* ordered Sc₀.₅Al₀.₅N in Pna2₁, No. 33, at 9 GPa: PBE density 3.632 g/cm³, mean distance to the nearest neighbour 1.917 Å, shortest distance from Al to another atom 1.857 Å
* AgAsO₃ in C2/c, No. 15, +1.8% [100]/[010] shear strain: PBE (remark: without LO-TO splitting) top optical phonon 851 cm-1
* wurtzite CdS, under biaxial strain of -0.8% in the (0001) plane: GW (G₀W₀@PBE) computed smallest direct gap 1.804 eV; vs measured: unstrained CdS (wurtzite, P63mc): band gap 2.5 eV (bulk)
* Y₂GeSiO₇ in Cm, No. 8, +2% [001] uniaxial strain: PBEsol computed smallest direct gap 4.456 eV
* Sr₂BiTaO₆ in P4/mmm, No. 123: PBE density of states within about 0.2 eV of the Fermi level 0.092 states/eV per atom
* ordered Sn₀.₅Ge₀.₅N in Ima2, No. 46, under biaxial strain of +0.5% in the (001) plane: PBE lattice constant a 5.736 Å, lattice constant b 7.850 Å, lattice constant c 5.144 Å, density 6.290 g/cm³, mean distance to the nearest neighbour 1.977 Å, shortest distance from Ge to its first shell of neighbours 1.845 Å
* Ge₂Bi₂SeTe₄ in Cm, No. 8: PBEsol density 7.002 g/cm³, mean distance to the nearest neighbour 2.849 Å, lattice constant a 13.45 Å, lattice constant b 6.042 Å, lattice constant c 9.418 Å, β of the conventional cell 134.4 °
* CoV₂RuO₆ in R3, No. 146, under biaxial strain of +2% in the (0001) plane: rSCAN (remark: doubtful: the run may have ended in a false, metastable or unconverged electronic or spin state) density of states within about 0.2 eV of the Fermi level 0.684 states/eV per atom, spin polarisation near the Fermi level 34.22 %, largest spin moment on one atom 1.827 μB
* HfMoN₂ in P3̄m1, No. 164, (101̄0) in-plane biaxial strain of +1.6%, no out-of-plane cell relaxation: r2SCAN energy relative to the unstrained cell 13.25 meV/atom, mean in-plane stress, positive in tension 11.70 GPa
* ordered InP₀.₅As₀.₅ in P3m1, No. 156: GFN1-xTB (tight binding) elastic constant C44 14.96 GPa, Poisson's ratio (Hill average) 0.358, Vickers hardness (empirical estimate) 2.876 GPa, longitudinal speed of sound in a polycrystal 4.101 km/s, transverse speed of sound in a polycrystal 1.930 km/s, elastic Debye temperature 214.9 K
* ordered In₀.₂₅Ga₀.₇₅Se₀.₇₅S₀.₂₅ in P3m1, No. 156: PET-OMat-S+D3(BJ) (machine-learned potential) bulk modulus 30 GPa
* MoSSe in P3m1, No. 156: rev-vdW-DF2 density 6.047 g/cm³, mean distance to the nearest neighbour 2.468 Å, lattice constant a 3.224 Å, lattice constant c 6.316 Å, mean distance from the Mo site to its 6 nearest neighbours 2.494 Å
* ordered Cd₀.₅Zn₀.₅S₀.₇₅Se₀.₂₅ in P3m1, No. 156, keeping the Mg₂Zn₂S₃Se lattice: HSEsol computed smallest direct gap 1.721 eV
* ordered Hf₀.₇₅Zr₀.₂₅N in Cmmm, No. 65: PBEsol volume 11.4 Å³/atom
* VAl₃O₆ in R3, No. 146, under biaxial strain of +2% in the (0001) plane: PBE largest spin moment on one atom 1.835 μB, mean in-plane stress, positive in tension 9.199 GPa
* TaWS₄, atomically thin sheet: PBEsol lattice constant a 3.232 Å, lattice constant b 5.614 Å, mean distance to the nearest neighbour 2.416 Å, height between the outermost atoms 3.126 Å
* hexagonal close-packed Pd, (101̄0) in-plane biaxial strain of +2%, no out-of-plane cell relaxation: r2SCAN (remark: doubtful) mean Fermi velocity 2.534 10⁵ m/s
* Sn3SiO8 in R-3, +2.4% biaxial strain in the (0001) plane: PBEsol (remark: without LO-TO splitting) top optical phonon 685 cm-1
* Ti₄PdPt₃Sn₄ in P4̄3m, No. 215: GLLB-SC computed smallest direct gap 0.950 eV
* ordered CdS₀.₂Se₀.₈ in Immm, No. 71: r2SCAN energy of formation -0.65 eV/atom
* RuPtInSb in Cm, No. 8, under biaxial strain of +2.4% in the (001) plane: r2SCAN longest distance from In to its first shell of neighbours 2.807 Å, strain normal to the (001) plane -1.655 %
* BaPI in Cc, No. 9, under biaxial strain of +2.4% in the (010) plane: PET-OMat-S (machine-learned potential) (remark: without LO-TO splitting) top optical phonon 172 cm-1
* Sb₂SSeI₂ in Pmn2₁, No. 31: PBE+D3(BJ) mean electron mass 0.33 m_e
* ScSnSbTe₄, atomically thin sheet: LDA (remark: doubtful) electron affinity 4.01 eV
* In₂CS in P3m1, No. 156: revPBE (remark: doubtful: it includes the strain energy of another functional's geometry) energy of formation 0.26 eV/atom
* ordered Ba₀.₅Sr₀.₅F₂ in P4/mmm, No. 123: PBEsol+SOC (remark: doubtful) hole mass (harmonic mean over directions) 3.371 m_e
* PbZrO₃ in Amm2, No. 38: MACE-MPA-0+D3(BJ) (machine-learned potential) volume 15.0 Å³/atom; vs measured: volume 14.36 Å³/atom (diffraction)
* ordered HgS₀.₂₅Se₀.₅Te₀.₂₅ in P3m1, No. 156: Stillinger-Weber (force field) elastic constant C44 16.55 GPa, Poisson's ratio (Hill average) 0.348, longitudinal speed of sound in a polycrystal 3.014 km/s, transverse speed of sound in a polycrystal 1.457 km/s, elastic Debye temperature 159.4 K
* ordered CuTa₀.₅Nb₀.₅O₃ in R3, No. 146: HSE06 computed smallest direct gap 1.748 eV
* VSe₂, atomically thin sheet, biaxial strain ε_∥ = +1.5%: HSE06 (remark: not the ground state; doubtful: this k-mesh is coarse for a metal) work function 4.72 eV
* BaMnO3 in P63cm, -0.5% uniaxial strain along [0001]: MACE-MPA-0 (machine-learned potential) volume 14.6 Å³/atom; vs measured: unstrained BaMnO3 (P63cm): volume 13.46 Å³/atom (diffraction)
* SrPbZrHfO₆ in I4̄, No. 82, keeping the SrPbZrTiO₆ lattice: HSE06 computed smallest direct gap 4.598 eV